A 2D form of PbFI was studied in N12-SX, where its ionization energy equals 7.0 eV.
C10H8N2 (space group P21/c) (+3% uniaxial strain along [001], other dimensions held) was studied in r²SCAN+D3(BJ), where its elastic strain energy equals 0.310 meV per atom and its σ_uniaxial (tensile > 0) equals 0.351 GPa.
MnCo2Al (space group #225) was studied in DFT (r2SCAN), where its K_0 equals 195 GPa.
Within r²SCAN+D3(BJ), C18H8B2N4O4 (space group #2) (at 3 GPa) is found to have an a-axis length of 5.440 Å, a lattice constant b of 5.666 Å, a c of 12.09 Å, a density ρ of 1.773 g/cm^3, a mean NN distance of 1.193 Å and a smallest first-neighbour distance of hydrogen of 1.074 Å. In the lab, C18H8B2N4O4 (P-1) shows a = 5.962, b = 6.024, c = 12.686 Å (single crystal, 173 K, single-crystal X-ray diffraction, on the paper's own axes).
Within DFT (LDA), MnCo2Sn (space group Fm-3m) is found to have a near-Fermi-level density of states (DOS, window half-width ≈ 0.2 eV) of 0.340 states/eV per atom, a Fermi velocity averaged over the Fermi surface of 5.094 10⁵ m/s, a spin polarisation near the Fermi level of 77.83 % and a largest local spin magnetic moment μ_spin of 3.010 μ_B. Measurements on it find an ordered moment of 3.6 μB (L2_1, for Mn).
Within DFT (r2SCAN), LiTiZr2O6 (space group #87) (on the lattice of LiTiPb2O6) is found to have a near-Fermi-level density of states (DOS, window half-width ≈ 0.2 eV) of 0.263 states/eV per atom, a spin polarisation near the Fermi level of 93.11 % and a largest local spin magnetic moment μ_spin of 0.362 μ_B.
C9H9ClO3 (space group #4) was studied in RS-DDH, where its calculated E_g^dir equals 6.070 eV.
Within rev-vdW-DF2, MgLu2B6 (space group #194) (remark: doubtful: it includes the strain energy of another functional's geometry) is found to have a relative energy taking the P6/mmm atomic ordering with 67% unlike-species pairs as zero of 21.00 meV per atom.